Simulation summary

Sc2S2Se (P-3m1, no. 164) by PBE+D3(BJ) → bulk modulus B 28 GPa
Al2NP (P3m1, no. 156) by GGA-PBEsol → bulk modulus B 117 GPa
HgScF4 (R-3m, no. 166) by SevenNet-0 (machine-learned potential) → bulk modulus B 72 GPa
WSnO4 (P4/mmm) by GGA-PBE → bulk modulus B 217 GPa [lab value: WSnO4 (Pnna): bulk modulus = 73.6 GPa (synchrotron powder XRD in a diamond-anvil cell)]
PdMn2 (P-3m1, no. 164) by GGA-PBE (remark: not the ground state) → bulk modulus B 94 GPa
HfGeO4 (C2/m, no. 12) by SevenNet-0 (machine-learned potential) → bulk modulus B 142 GPa [lab value: HfGeO4 (I41/a): bulk modulus = 242 GPa]
WZrSe4 (P-6m2, no. 187) by GFN1-xTB (tight binding) → bulk modulus B 50 GPa
MgNi4PbSi2 (P-6m2, no. 187) by SevenNet-0 (machine-learned potential) (remark: doubtful: it relaxed to a cell whose proportions differ from the given one's by over 8%) → bulk modulus B 83 GPa
wurtzite InAs by PET-OMat-S (machine-learned potential) → bulk modulus B 47 GPa [lab value: InAs (zincblende, F-43m): bulk modulus = 60 GPa]
cubic BaTiO3 (Pm-3m) by PET-MAD-S 1.6 (machine-learned potential) → bulk modulus B 169 GPa [lab value: bulk modulus = 200 GPa (cubic perovskite)]
Mg6WTeO12 (R-3, no. 148) by GGA-PBEsol → bulk modulus B 136 GPa
Zn3GeSSe2Te (Pm, no. 6) by PET-OMAD-S (machine-learned potential) → bulk modulus B 51 GPa
ZnSnO3 (R3m, no. 160) by SevenNet-l3i5+D3(BJ) (machine-learned potential) → bulk modulus B 152 GPa
CdZnSe2 (P3m1, no. 156) by PET-OMat-S+D3(BJ) (machine-learned potential) → bulk modulus B 55 GPa
antifluorite Mg2Si by LDA → bulk modulus B 59 GPa [lab value: bulk modulus = 55 GPa]
HgO (F-43m) by MACE-MPA-0 (machine-learned potential) → bulk modulus B 82 GPa [lab value: HgO (Pnma): bulk modulus = 44 GPa (powder, high-pressure X-ray diffraction)]
CoPtCu2 (Pmmm, no. 47) by SevenNet-0 (machine-learned potential) (remark: doubtful: it relaxed to a cell whose proportions differ from the given one's by over 8%) → bulk modulus B 180 GPa
Sb2FeAlO6 (C2/m, no. 12) by MACE-MPA-0 (machine-learned potential) → bulk modulus B 103 GPa
fcc Ir (Fm-3m, no. 225) by CHGNet 0.3.0 (machine-learned potential) → bulk modulus B 350 GPa [lab value: bulk modulus = 360 GPa (fcc, 300 K, synchrotron powder XRD in diamond-anvil cell)]
SnGe4Si (P3m1, no. 156) by r²SCAN → bulk modulus B 67 GPa
Al5As3Sb2 (R3m, no. 160) by MACE-MPA-0+D3(BJ) (machine-learned potential) → bulk modulus B 74 GPa
CuH4CoO4 (P-1, no. 2) by rVV10 → bulk modulus B 54 GPa
Ag2FBr (R-3m, no. 166) by PET-MAD-S 1.6 (machine-learned potential) → bulk modulus B 52 GPa
ScAl2GaO6 (R3) by MACE-MPA-0 (machine-learned potential) → bulk modulus B 200 GPa
Ru5Pt (P-6m2, no. 187) by MACE-MPA-0 (machine-learned potential) → bulk modulus B 323 GPa
MgSn3O4 (Cm) by r2SCAN+rVV10 → bulk modulus B 42 GPa
PtPd2NiSi4 (P4mm) by MACE-MPA-0 (machine-learned potential) → bulk modulus B 168 GPa
γ-Ge3N4 (Fd-3m, no. 227) by GGA-PBE → bulk modulus B 212 GPa [lab value: bulk modulus = 296 GPa (γ)]
Ca4CSeI2 (C2/m, no. 12) by GGA-PBE → bulk modulus B 33 GPa
MgB2F8 (P-3m1, no. 164) by PBE+D3(BJ) → bulk modulus B 26 GPa
CeZr3 (Pm-3m, no. 221) by GGA-PBE → bulk modulus B 74 GPa
GaAs (P6_3/mmc, no. 194) by GGA-PBEsol → bulk modulus B 77 GPa [lab value: GaAs (zincblende, F-43m): bulk modulus = 75.5 GPa (300 K)]